DFT results

Calculations on AlMg2Si2 in Immm, no. 71 (-0.8% axial strain in the [010] direction) with r²SCAN yield a volume per atom of 18 Å3/atom.
With HSE06, we obtain for AlInAsSb in P4/mmm, no. 123 a volume per atom of 23 Å3/atom.
With MS1, we obtain for LuLaRb2Te4 in P2/m, no. 10 a volume per atom of 39 Å3/atom.
Calculations on LiP3O8 in C2/m, no. 12 with mBEEF yield a volume per atom of 12 Å3/atom.
With PBEsol, we obtain for MoW4TaAs6 in P3m1, no. 156 a volume per atom of 17 Å3/atom.
Calculations on Co3MoW2 in Pmm2, no. 25 with r2SCAN+rVV10 yield a volume per atom of 13 Å3/atom.
Calculations on PbZnTe2 in P4/mmm, no. 123 with r²SCAN yield a volume per atom of 30 Å3/atom.
Calculations on Zn3In3Si2TaO14 in P321, no. 150 with MACE-MPA-0 (machine-learned potential) yield a volume per atom of 13 Å3/atom.
With HSE06, we obtain for SnPb7Se8 in Fm-3m, no. 225 a volume per atom of 29 Å3/atom.
Calculations on BiAgSrBa in F-43m, no. 216 (biaxial ε∥ = +2%, (111) plane) with LDA yield a volume per atom of 33 Å3/atom.
With r²SCAN, we obtain for HfNi6Ge6 in P6/mmm a volume per atom of 13 Å3/atom.
With r²SCAN, we obtain for HfZrMo4O16 in Pm (+0.8% biaxial strain in the (001) plane) a volume per atom of 18 Å3/atom.
With PET-MAD-S 1.6 (machine-learned potential), we obtain for VNa2CsO4 in I-42m, no. 121 a volume per atom of 17 Å3/atom.
With SG4, we obtain for NiAs-type SnIr in P63/mmc, no. 194 (under an applied pressure of 12 GPa) a volume per atom of 18 Å3/atom. In experiments on SnIr (P63/mmc) at ambient pressure, the volume is 19.05 Å³/atom (diffraction).
Calculations on TaHf3S5Te3 in P3m1, no. 156 with rev-vdW-DF2 yield a volume per atom of 24 Å3/atom.
With rVV10, we obtain for C12H4N2O2 in P-1 a volume per atom of 11 Å3/atom.